Computed values

We ran DFT (LDA) on NiAu3Al8 in Pm-3m and found that its heat of formation is -0.51 eV per atom.
When BSi2As in I-42d is calculated with vdW-DF3-opt2, the min. optical phonon freq. at Γ (imag. as negative) is 144.7 1/cm.
We ran DFT-HSE06 on AlInGa2As3Sb in Amm2 and found that its electron effective mass is 0.06 m_e.
When TiRh3 in Pm-3m (+3% uniaxial strain along [111]) is calculated with HSE03, the volume is 14.0 A^3/atom. In experiments on unstrained TiRh3 (Pm-3m), the volume is 13.96 Å³/atom (diffraction).
When Nb4AuSiC2 in P-6m2 is calculated with PET-MAD-S 1.6 (machine-learned potential), the K_0 is 193 GPa.
We ran DFT (LDA) on Al3P2Sb in I-4m2 (+2% biaxial strain in the (001) plane) and found that its strain energy is 5.895 meV/atom and its average of the two in-plane principal stresses (tension taken as positive) is 2.087 GPa.
When W in Pm-3n (+1.5% biaxial strain in the (001) plane) is calculated with DFT-PBEsol (remark: without LO-TO splitting), the highest optical phonon frequency at Γ is 253 1/cm.
We ran DFT-r2SCAN on CoNiTe2O2 in P4mm (+2.4% biaxial strain in the (001) plane, other dimensions held) and found that its computed bandgap energy is 0.00 eV.
When Ti2AuAg3 in P4mm (on the lattice of Sc2AuAg3) is calculated with DFT-r2SCAN, the magnetization M is 0.25 μ_B/atom.
When ZrIr2As2 in I4/mmm is calculated with DFT-PBEsol, the volume is 17.0 A^3/atom.
When TlGa2Al3As6 in P3m1 is calculated with PET-OMat-S (machine-learned potential), the single-crystal elastic constant C44 is 24.58 GPa, the Poisson's ratio (Voigt–Reuss–Hill average) is 0.274, the longitudinal wave speed c_L in a polycrystal is 4.556 km/s, the transverse acoustic velocity v_T in polycrystalline form is 2.543 km/s and the θ_D from elastic constants is 288.8 K.
When ordered PbS0.4Se0.6 in I4/mmm is calculated with DFT-HSE06, the computed minimum direct band gap is 0.771 eV.
When Pb4ZnS3Se2 in R3m (on the lattice of Pb4CdS3Se2) is calculated with DFT-PBEsol (remark: without LO-TO splitting), the highest optical phonon frequency at Γ is 227 1/cm.
We ran DFT-PBEsol on Li2ZnSiS2Se2 in C2 and found that its ε(0) is 8.0.
When NaInP2Se3S3 in P1 (on the lattice of NaAlP2Se3S3) is calculated with M08-SO, the computed bandgap energy is 4.55 eV.
When InGaOSe2 in Cc is calculated with DFT-PBEsol, the θ_D from elastic constants is 176.8 K.
When Be2Si2P3As in C2 is calculated with AFQMC, the atomisation energy per atom is 4.178 eV per atom.
We ran MACE-MPA-0 (machine-learned potential) on Ru3Cu2Ag in P3m1 and found that its min. optical phonon freq. at Γ (imag. as negative) is 49.56 1/cm.
We ran PET-OMAD-S (machine-learned potential) on CdHgSTe in Cm (remark: without LO-TO splitting) and found that its highest optical phonon frequency at Γ is 273 1/cm.
We ran DFT-r2SCAN on YScAg2Ge2 in P3m1 and found that its volume is 19.9 A^3/atom.
When HfTe in P6_3mc is calculated with MS-PBEl, the volume is 26.8 A^3/atom.
When Sc4Ga3N7 in R3m is calculated with GW (G₀W₀@r2SCAN), the computed bandgap energy is 1.52 eV.
We ran DFT-r2SCAN on VW2S4 in C2/m (remark: without LO-TO splitting) and found that its highest optical phonon frequency at Γ is 409 1/cm.
When MgCd3SeS3 in R3m is calculated with WC, the directionally averaged hole effective mass (harmonic mean) is 0.371 m_e and the highest Γ-point phonon frequency of the simulation cell is 333.9 1/cm.
When MgNb2O6 in C2/m is calculated with MACE-MPA-0 (machine-learned potential), the K_0 is 101 GPa.
When zinc-blende AlAs in F-43m (at 3 GPa) is calculated with GFN1-xTB (tight binding), the volume is 20.9 A^3/atom. Measurements on AlAs (F-43m) at ambient pressure find a volume of 22.67 Å³/atom (diffraction).
When Ti4Ta4CrMo in P-1 (-3.6% biaxial strain in the (001) plane, other dimensions held) is calculated with DFT-HSE06, the DOS within ~0.2 eV of E_F is 0.821 states/eV per atom, the strain energy is 56.24 meV/atom and the average of the two in-plane principal stresses (tension taken as positive) is -16.30 GPa.
We ran SevenNet-l3i5 (machine-learned potential) on Mn2CoGa in F-43m (+1.2% biaxial strain in the (001) plane) and found that its strain energy is 0.792 meV/atom and its average of the two in-plane principal stresses (tension taken as positive) is 0.849 GPa.
When Ba3HfZr2O9 in P-3m1 (+1.12% shear strain between [0001] and [11-20]) is calculated with SCAN0, the computed minimum direct band gap is 6.153 eV.
When SrLa2Ag in P4mm is calculated with DFT-r2SCAN, the ρ_0λ along c is 24.55 10⁻¹⁶ Ω m².
When L21 TaCo2Al (-2.25% biaxial strain in the (001) plane, other dimensions held) is calculated with r2SCAN+SOC, the magnetization M is 0.50 μ_B/atom. Experiment gives unstrained TaCo2Al (L2_1, Fm-3m) a saturation moment per atom of 0.375 μB.
When TiHf2B6 in P6/mmm is calculated with PET-OMat-S (machine-learned potential), the Voigt–Reuss–Hill shear modulus is 233.5 GPa, the Young's modulus E in the Hill approximation is 529.6 GPa, the single-crystal elastic constant C11 is 588.9 GPa, the single-crystal elastic constant C12 is 47.69 GPa, the single-crystal elastic constant C13 is 124.5 GPa and the single-crystal elastic constant C33 is 410.5 GPa.